First-principles data

| Compound | Space group | Case | Method | Remark | Result | measured |
|---|---|---|---|---|---|---|
| YNi2As2 | P4/nmm | - | r2SCAN | - | volume 15.9 A^3/atom | - |
| BaMn2As2 | No. 139 | - | r2SCAN | - | ΔHf -0.99 eV/atom | - |
| SrV3O7 | No. 59 | (001) slab | r2SCAN+U | - | γ_surf 0.71 J m-2 | - |
| Sr2Ni9Ge | No. 65 | - | r2SCAN | - | shear elastic modulus 59 GPa; E-modulus 152 GPa | - |
| InSbSe | Pnma | - | r2SCAN | - | ΔHf -0.47 eV/atom | - |
| Li2CuGa2 | No. 166 | (0001) slab | r2SCAN | - | work function 2.37 eV | - |
| SnNbO4 | No. 8 | against: water | G₀W₀@r2SCAN | - | computed G₀W₀ gap 2.39 eV | - |
| CrSn15Te16 | No. 229 | - | r2SCAN+rVV10 | - | net magnetization 0.13 μB/atom | - |
| calciotantite (CaTa4O11) | - | - | r2SCAN | - | clamped-ion permittivity ε∞ computed with the r2SCAN functional 4.74 | - |
| Sr3PbO4 | Pm-3m | (100) surface | r2SCAN | - | γ_surf 0.49 J m-2 | - |
| Cd3SbO4(BO3) | No. 33 | - | r2SCAN | - | ΔHf -1.57 eV/atom | - |
| Ca3Si2O7 | P21/c | - | r2SCAN+rVV10 | - | volume 13.2 A^3/atom | volume = 13.35 Å³/atom (diffraction) |
| Ti3Br | No. 63 | treated as non-magnetic | r2SCAN | - | volume 16.6 A^3/atom | - |
| CaV4O8 | No. 12 | - | r2SCAN+U | - | computed direct band gap 0.62 eV | - |
| Ca4Ir6O19 | No. 197 | V_O^{0} center, oxygen chemical potential at its upper limit | r2SCAN | - | formation energy E_f 1.24 eV | - |
| Ba4In6O13 | Iba2 | (100) surface | r2SCAN+rVV10 | - | χ (semilocal DFT) 4.62 eV; VBM depth below vacuum (semi-local functional) 5.45 eV | - |
| SiNF | No. 31 | - | r2SCAN+rVV10 | - | ΔHf -2.21 eV/atom | - |
| Fe5Ge | No. 12 | (310) slab | r2SCAN | - | work function 4.63 eV | - |
| InGeTe3 | No. 162 | - | HSE06+D3 | - | volume 29.7 A^3/atom | - |
| Ba2RhGa | R3m | - | r2SCAN+rVV10 | the magnetic order is undecided | net magnetization 0.10 μB/atom | - |
| Cd2Sn2Sb3P | No. 5 | - | r2SCAN+rVV10 | - | minimum site-exchange energy of two unlike atoms 0.63 eV | - |
| Mg8Cd15SnS24 | P1 | gap: own, wavelength: 589, thickness: 500 | r2SCAN with independent particles and r2SCANh's gap | - | spread of the absorption onset energy E_onset between polarisations 0.14 eV; linear absorption coefficient at a wavelength of 589 nm 0.74 per μm; theoretical maximum solar cell efficiency for a film 500 nm thick 14.0 %; ε∞ (IPA) 4.89 | - |
| Ca3Cu12RhSn16O48 | No. 1 | - | HSE06 | - | volume 11.2 A^3/atom | - |
| L11 NiCu | No. 166 | - | r2SCAN+rVV10 | - | shear elastic modulus 85 GPa; E-modulus 223 GPa | Cu0.5Ni0.5 (alloy, Fm-3m): Young's modulus = 200 GPa (film, homogeneous annealed foil, (111) texture, in-plane, microtensile test) |